Computed values

Q: What does r2SCAN+rVV10 give for HfO2:Mg (Pca2₁, 3.12% cation-site substitution, 1.56% of O sites vacant for charge balance) (film orientation (001), -2% biaxial strain, Hf31MgO63 simulation cell, one quasi-random structure) (remark: not checked against measurements)?
A: The a is 5.118 Å, the cell length b is 4.915 Å and the unit-cell dimension along the c axis is 5.121 Å.

Q: What does DFT-r2SCAN give for Cu2 Hf1 P2 (P-3m1, #164)?
A: The lattice constant a is 3.781 Å and the length of lattice vector c is 6.133 Å.
Experimentally, it has a = 3.799, c = 6.16 Å (powder).

Q: What does r2SCAN+rVV10 give for wurtzite AlN alloyed with Li and Hf at 4.17% and 8.33% of the cation sites, respectively (unstressed, disorder represented by a single Al42Hf4Li2N48 quasirandom cell) (remark: not checked against measurements)?
A: The a is 3.152 Å and the unit-cell dimension along the c axis is 4.998 Å.

Task: estimate the DFT-PBEsol result for bcc Li.
Answer: lattice constant a 3.434 Å
Experimentally, Li (Im-3m) has a = 3.509 Å (298 K, isotopically 7Li).

Q: What does r2SCAN+rVV10 give for wurtzite AlN alloyed with Ca and Si at 12.5% and 12.5% of the cation sites, respectively (unstressed, disorder represented by a single Al36Ca6Si6N48 quasirandom cell) (remark: not checked against measurements)?
A: The a is 3.165 Å and the unit-cell dimension along the c axis is 5.048 Å.

Q: What does DFT-PBEsol give for ZrO2:Ga (Pca2₁, 6.25% cation-site substitution, 1.56% of O sites vacant for charge balance) (film orientation (001), -1% biaxial strain, Zr30Ga2O63 simulation cell, one quasi-random structure) (remark: not checked against measurements)?
A: The a is 5.195 Å, the cell length b is 4.991 Å and the unit-cell dimension along the c axis is 5.100 Å.

Q: What does DFT-r2SCAN give for Al0.67Sc0.33N:Ge with compensating cation vacancies, layered hexagonal with the layers fixed flat, cation-site fractions 18.8% Ge and 6.25% vacant (unstressed, disorder represented by a single Al20Sc16Ge9N48 quasirandom cell) (remark: not checked against measurements)?
A: The a is 3.446 Å and the unit-cell dimension along the c axis is 4.350 Å.

Q: What does DFT (LDA) give for layered hexagonal (held flat) GaN with In on 50% of the cation sites (stress-free, one quasi-random Ga24In24N48 cell) (remark: not checked against measurements)?
A: The a is 3.485 Å and the unit-cell dimension along the c axis is 4.802 Å.

Task: estimate the DFT (LDA) result for rutile TiO2 with 1 Mg for Ti and 1 O vacancy in 8 formula units (lowest arrangement found, (110) film at -2% biaxial strain, space group Cm, the ideal rutile cell's axes a ≤ b) (remark: not checked against measurements; for one orientation of the dopants).
Answer: lattice constant a 4.551 Å, unit-cell dimension b 4.551 Å, length of lattice vector c 2.893 Å, formula unit volume V_fu 29.91 Å^3 and greatest deviation of any interaxial angle from 90° 3.4 deg

Task: estimate the DFT-PBEsol result for KTaO3 perovskite (epitaxial (001) film, -3% in-plane biaxial strain, P4mm symmetry, axes a_pc ≤ b_pc) (remark: not checked against measurements; functionals give different space groups).
Answer: lattice constant a 3.867 Å, unit-cell dimension b 3.867 Å, length of lattice vector c 4.126 Å, formula unit volume V_fu 61.71 Å^3 and average M–X–M angle between connected octahedra 172.0 deg

Q: What does DFT-PBEsol give for Ca-alloyed SrTiO3 perovskite with 4 Ca on the Sr sublattice per 8 formula units (one quasi-random cell, (001) film clamped to the lattice of SrMoO3, space group Pm, pseudocubic axes a ≤ b) (remark: not checked against measurements; for one orientation of the dopants)?
A: The lattice constant a is 3.951 Å, the unit-cell dimension b is 3.951 Å, the length of lattice vector c is 3.781 Å and the formula unit volume V_fu is 59.03 Å^3.

Q: What does r2SCAN+rVV10 give for (Ca, Zr)-codoped AlN in the rocksalt structure (25% and 25% of cation sites, respectively) (unstressed, disorder represented by a single Al24Ca12Zr12N48 quasirandom cell) (remark: not checked against measurements)?
A: The a is 4.475 Å.

Q: What does DFT-r2SCAN give for Cu1 Ge6 Y2 (Amm2, #38) (lattice parameters b < a < c)?
A: The lattice constant a is 4.094 Å, the unit cell dimension b is 4.008 Å and the length of lattice vector c is 21.331 Å.
As measured, Cu1 Ge6 Y2 (Amm2) has a = 4.107, b = 3.995, c = 20.937 Å (polycrystal, powder X-ray diffraction, on the paper's own axes).

Q: What does DFT-r2SCAN give for wurtzite GaN alloyed with Mg and Ta at 16.7% and 8.33% of the cation sites, respectively (unstressed, disorder represented by a single Ga36Mg8Ta4N48 quasirandom cell) (remark: not checked against measurements)?
A: The a is 3.239 Å and the unit-cell dimension along the c axis is 5.216 Å.

Q: What does r2SCAN+rVV10 give for columnar-ordered Sc-substituted wurtzite AlN (Sc on 16.7% of cation sites, filled columns parallel to the c axis) (fully relaxed Al40Sc8N48 supercell)?
A: The a is 3.181 Å and the unit-cell dimension along the c axis is 4.990 Å.

Q: What does DFT (LDA) give for HfO2:Si (Pca2₁, Si on 3.12% of cation sites) (unstressed, disorder represented by a single Hf31SiO64 quasirandom cell) (remark: not checked against measurements)?
A: The a is 5.190 Å, the cell length b is 4.962 Å and the unit-cell dimension along the c axis is 4.985 Å.